Computed values

DFT (PBE) run on MgMnCl6 (R-3) finished: largest local moment = 2.70 μ_B, μ_0M_s = 0.00 T, energy by which FM order is favored over the best competing order = -2 meV per magnetic atom
r2SCAN meta-GGA run on MnNb4S8 (P63/mmc) finished: largest local moment = 4.08 μ_B, μ_0M_s = 0.18 T, absolute spin polarisation at the Fermi level = 28 %, energy by which FM order is favored over the best competing order = 19 meV per magnetic atom [experiment: saturation moment per atom = 0.3231 μB (2H-NbS2 intercalate with 2a x 2a Mn superstructure, single crystal, 2 K, SQUID-VSM magnetometry); Mn0.25NbS2 (alloy): ordered moment = 3.4 μB (for Mn, 4.2 K)]